WVN$_2$ in #123, at the lattice parameters of ZrVN$_2$; DFT-PBEsol; average DOS within approximately ±0.2 eV of the Fermi level: 0.816 states/eV per atom; mean carrier speed at the Fermi energy: 3.828 10⁵ m/s
Mg$_5$ZnO$_6$ in #12, biaxially strained by -0.75% in the (010) plane; revPBE+D3(BJ) (remark: doubtful); m$_h$* (harmonic average over directions): 2.144 m_e
CdSnO$_3$ in #62; SevenNet-l3i5+D3(BJ) (machine-learned potential); enthalpy of formation: -1.50 eV per atom
In$_2$GaNAs$_2$ in #156; PET-OMat-S (machine-learned potential); lowest optical-branch frequency at the BZ center (negative for an imaginary mode): 18.09 cm^-1
cubic BaTiO$_3$ in #221, biaxially strained by -1.5% in the (110) plane; GLLB-SC; effective mass of electrons: 0.73 m_e [measured: unstrained BaTiO3 (P4mm): electron mass 6.5 m_e]
MgZnSi$_2$As$_4$ in #82, uniaxial [110] strain of -3.6%; r²SCAN+rVV10; calculated lowest direct band-gap energy E$_{dir}$: 1.383 eV
Pb$_2$HfTiO$_6$ in #107, external pressure of 7.5 GPa; rev-vdW-DF2 (remark: doubtful); effective mass of electrons: 0.79 m_e
Nb3TaO8 in C222; DFT-r2SCAN; atomic volume: 12.0 Å³/atom
AlN in #187; GW (G0W0 from PBE); calculated lowest direct band-gap energy E$_{dir}$: 2.849 eV [measured: AlN (F-43m): smallest direct gap 5.93 eV (film, spectroscopic ellipsometry)]
B2 VRu; DFT (LDA); average DOS within approximately ±0.2 eV of the Fermi level: 1.477 states/eV per atom; mean carrier speed at the Fermi energy: 3.204 10⁵ m/s; max. atomic spin moment m$_s$: 0.000 Bohr magnetons
Hf$_2$TiO$_6$ in #71; DFT-PBE (remark: doubtful); effective mass of electrons: 2.61 m_e
Ti$_3$VCN$_3$ in #38; SCAN; average DOS within approximately ±0.2 eV of the Fermi level: 0.411 states/eV per atom
β-Co, uniaxial [110] strain of -1.5%; DFT-PBEsol; average DOS within approximately ±0.2 eV of the Fermi level: 1.137 states/eV per atom; mean carrier speed at the Fermi energy: 3.735 10⁵ m/s; spin polarisation in the vicinity of the Fermi level: -73.56 %; max. atomic spin moment m$_s$: 1.608 Bohr magnetons; E$_{strained}$ − E$_{unstrained}$: 2.709 meV per atom; tension-positive uniaxial stress: -5.398 GPa [measured: Co (cubic close-packed (fcc), nanocrystalline, Fm-3m): ordered moment 1.8 μB (film, 21.6 nm, for Co, 300 K, SQUID magnetometry)]
Ti$_3$Pt$_3$Ge$_2$Si in #156, biaxially strained by -1% in the (0001) plane; DFT-PBE; a-axis lattice constant: 4.170 Å; cell parameter along the c axis: 10.41 Å; density: 9.558 g/cc; mean nearest-neighbour distance: 2.556 Å; shortest Pt–neighbor distance in the first coordination shell: 2.529 Å; longest Pt bond length in the first coordination shell: 2.629 Å
Ce$_2$SnPbO$_6$ in #146; r²SCANh; calculated VBM–CBM gap: 2.22 eV
CoV$_2$S$_2$Se$_2$ in #8; PET-OMat-S (machine-learned potential); enthalpy of formation: -0.69 eV per atom
Ag$_7$In$_3$ in #156, uniaxial [0001] strain of +0.8%; LDA (VWN); average DOS within approximately ±0.2 eV of the Fermi level: 0.346 states/eV per atom
GaAlN$_2$ in #156; SevenNet-l3i5 (machine-learned potential); incompressibility: 181 GPa
GdPd$_3$ in #221, biaxially strained by +1.6% in the (110) plane; DFT-PBE (remark: doubtful); average DOS within approximately ±0.2 eV of the Fermi level: 0.409 states/eV per atom; spin polarisation in the vicinity of the Fermi level: -0.27 %
Ge3C in P-4m2, +1% uniaxial strain along [100]; DFT-PBE; atomic volume: 17.7 Å³/atom
C15 Au$_2$Pb; WC; atomic volume: 21.3 Å³/atom [measured: volume 20.75 Å³/atom (diffraction)]
Nb$_6$PtPd in #123; DFT-r2SCAN (remark: doubtful: it includes the strain energy of another functional's geometry); enthalpy of formation: -0.23 eV per atom
Pd; SevenNet-0 (machine-learned potential); G$_{Hill}$: 44.51 GPa; Young's modulus (Voigt–Reuss–Hill average): 122.5 GPa; C$_{11}$: 192.3 GPa; C$_{12}$: 150.0 GPa; C$_{44}$: 72.92 GPa [measured: shear modulus 43 GPa (polycrystal), Young's modulus 112 GPa (in tension), C11 227 GPa (cubic, single crystal, 298 K, adiabatic), C12 173 GPa (fcc), C44 71.2 GPa (fcc, 0 K)]
HfVO4 in I41md; MACE-MPA-0 (machine-learned potential); G$_{Hill}$: 88.56 GPa; Young's modulus (Voigt–Reuss–Hill average): 231.2 GPa; C$_{11}$: 388.5 GPa; C$_{12}$: 52.72 GPa; C$_{13}$: 140.3 GPa; C$_{33}$: 341.9 GPa
TiSiO$_4$ in #9; rigid-ion Morse (force field); atomic volume: 20.0 Å³/atom
Al₂LuO₆Y in R32, under 1.5 GPa; DFT-r2SCAN; effective mass of electrons: 1.12 m_e
YSc$_2$N$_3$ in #12; DFT-PBE; incompressibility: 181 GPa
ScGa2BN4 in P3m1; r²SCAN+SOC; atomic volume: 10.8 Å³/atom
Ba$_2$SrHf$_3$O$_9$ in #123; DFT-PBE (remark: doubtful); m$_h$* (harmonic average over directions): 1.253 m_e
defect chalcopyrite CdAl$_2$Te$_4$ in #82; optB88-vdW; calculated VBM–CBM gap: 1.59 eV
BaCaSn$_2$O$_6$ in #123; HSE06@PBE; calculated VBM–CBM gap: 3.56 eV
ZnNiPCl in #119; PW91; calculated VBM–CBM gap: 0.00 eV